Calculated properties

Within PET-MAD, harmonic, on a structure that the potential relaxed and DFT didn't, Hf<sub>3</sub>MoN<sub>6</sub> in Ibca is found to have a lowest Γ-point optical phonon frequency from a machine-learned potential (negative if imaginary) of 75 cm^-1, a maximum phonon frequency at Γ from a machine-learned interatomic potential (no NAC) of 796 cm^-1, a minimum phonon frequency over cell-doubling q-points with a machine-learned interatomic potential (negative values denote imaginary frequencies) of 64 cm^-1, a frequency of the most unstable phonon mode with a machine-learned interatomic potential (negative, or 0 if all modes are stable) of 0 cm^-1, a MLIP maximum phonon frequency of 813 cm^-1 and a ⟨ω<sub>ph</sub>⟩ (ML potential) of 382 cm^-1.

K3Mg2Mn4Zn6P9 in Cm was studied in r²SCAN, where its energy relative to competing phases equals 32 meV atom⁻¹.

AgCd<sub>2</sub>(PO<sub>4</sub>)<sub>2</sub> in I4cm was studied in r²SCAN, where its B<sub>0</sub> equals 49 GPa.

BiCuVO<sub>6</sub> in P1 was studied in r2SCAN+rVV10, where its average volume per atom equals 12.7 Å3/atom.

Within r2SCAN+U+rVV10, BiCoGeO<sub>5</sub> in Pm is found to have an average volume per atom of 11.7 Å3/atom.

The (010) surface of Mn3Co3Ga2 in Pmmm was studied in r²SCAN, where its surface energy per unit area equals 1.95 J m⁻².

Mg<sub>2</sub>(SO<sub>4</sub>)S in C2/m was studied in r2SCAN+rVV10, where its enthalpy of formation equals -2.00 eV/atom.

Within PBEsol, B20 manganese monosilicide in P2<sub>1</sub>3 is found to have a highest magnetic moment on any atom of 0.91 Bohr magnetons, a saturation magnetization of 0.48 T, an absolute value of the spin polarization at E<sub>F</sub> of 32 % and an E(lowest non-FM order) − E(FM) of 20 meV per magnetic atom. In experiments on it, the ordered moment is 0.4 μB (cubic B20, for Mn, 0 K) and the saturation magnetisation is 0.205 T (B20, bulk).

Within r2SCAN+U, B-V2O5 in C2/c is found to have an enthalpy of formation of -2.25 eV/atom. As measured, V2O5 (Pmmn) has a formation enthalpy of -1551 kJ/mol (powder, 298 K, standard enthalpy quoted from the CRC Handbook).

CdAlGeAs<sub>3</sub> in Pc was studied in r2SCAN+rVV10, where its D<sub>calc</sub> equals 5.00 g/cc, its energy relative to competing phases equals 11 meV atom⁻¹ and its cohesive energy per atom equals 3.33 eV/atom.

YAu3S3 in Fddd was studied in r2SCAN+rVV10, where its D<sub>calc</sub> equals 8.22 g/cc, its energy relative to competing phases equals 65 meV atom⁻¹ and its cohesive energy per atom equals 4.41 eV/atom.

LaNbV<sub>2</sub>Se<sub>5</sub> in P1 was studied in r2SCAN+rVV10, where its theoretical energy band gap equals 0.00 eV.

Sr4SiSe2 in P21/m was studied in r²SCAN, where its D<sub>calc</sub> equals 3.93 g/cc, its energy relative to competing phases equals 66 meV atom⁻¹, its cohesive energy per atom equals 3.91 eV/atom and its total DOS at the Fermi energy equals 0.08 per eV per atom.

Within HSE06, AgCu7Ir8Re8S32 in I-42m is found to have an average volume per atom of 16.9 Å3/atom.

FeSeF<sub>7</sub> in R3m was studied in r2SCAN+U+rVV10, where its average volume per atom equals 18.0 Å3/atom.

Within r²SCAN, the (10-10) surface of V4CP2 in P-62m is found to have a surface energy per unit area of 2.27 J m⁻².

MgAlAsTe in R3m was studied in r2SCAN+rVV10, where its average volume per atom equals 27.3 Å3/atom.

Within r2SCAN+rVV10, Sc2TiSnO6 in Ibca is found to have a D<sub>calc</sub> of 4.70 g/cc, an energy relative to competing phases of 218 meV atom⁻¹ and a cohesive energy per atom of 6.44 eV/atom.

MnZrO3 in P63cm was studied in r2SCAN+U (remark: the magnetic order is undecided), where its highest magnetic moment on any atom equals 4.08 Bohr magnetons, its saturation magnetization equals 0.32 T and its E(lowest non-FM order) − E(FM) equals -63 meV per magnetic atom.

Within r2SCAN+rVV10, AlCrO<sub>4</sub>F in Pnna is found to have an average volume per atom of 15.0 Å3/atom.

Within r²SCAN, the (100) surface of L12 Mn3Ir in Pm-3m is found to have a surface energy per unit area of 2.23 J m⁻².

Within r²SCAN, SrTa<sub>3</sub>O<sub>4</sub> in P2<sub>1</sub>/m is found to have a net magnetic moment μ of 0.00 Bohr magnetons per atom.

Within r2SCAN+rVV10, La2ZnNiS6 in Pc is found to have an enthalpy of formation of -1.53 eV/atom.

CuPt<sub>3</sub>CrS<sub>5</sub> in P1 was studied in r2SCAN+rVV10, where its D<sub>calc</sub> equals 8.15 g/cc, its energy relative to competing phases equals 69 meV atom⁻¹ and its cohesive energy per atom equals 4.72 eV/atom.

Within r²SCAN, L12 Mn<sub>3</sub>Ge in Pm-3m is found to have an energy gain of noncollinear order over the lowest collinear state of 94.8 meV per magnetic atom, an energy lowering due to spin noncollinearity with the structure frozen of 113.3 meV per magnetic atom, a stabilization energy of the most stable spin configuration found, collinear or not, relative to the trial's own configuration of 123.6 meV per magnetic atom, an angle between the closest noncollinear magnetic moments of 108 deg, a net moment per magnetic atom from an unconstrained noncollinear calculation of 1.23 Bohr magnetons and a net magnetization μ₀M with unconstrained spin directions of 0.77 T.

Zr<sub>3</sub>Cu<sub>5</sub> in Cmce was studied in r²SCAN, where its enthalpy of formation equals -0.08 eV/atom.

BaY<sub>2</sub>MnHPO<sub>2</sub>F<sub>2</sub> in R3m was studied in r²SCAN, where its highest magnetic moment on any atom equals 3.25 Bohr magnetons, its saturation magnetization equals 0.00 T and its E(lowest non-FM order) − E(FM) equals -249 meV per magnetic atom.

Within r2SCAN+U+rVV10, AgVO<sub>2</sub>(NO<sub>3</sub>) in P2<sub>1</sub>/m is found to have a D<sub>calc</sub> of 4.20 g/cc and an energy relative to competing phases of 82 meV atom⁻¹.

FeCoSi in Pnma was studied in PBEsol+DMFT at 600 K with a fixed double counting, where its magnetic-ion contribution to the states at the poorer edge of the DMFT gap (0 if there is no gap or a wide band sets it) equals 0.00 %.

Within r²SCAN, Li6Ta4Mn5H30 in I-4 is found to have a net magnetic moment μ of 0.00 Bohr magnetons per atom.

The (102) surface of NaIn3 in Pnma was studied in r²SCAN, where its work function Φ equals 3.43 eV.

Ga<sub>3</sub>MoO<sub>6</sub> in P-3m1 was studied in r2SCAN+rVV10, where its shear modulus equals 55 GPa and its Young's modulus E equals 151 GPa.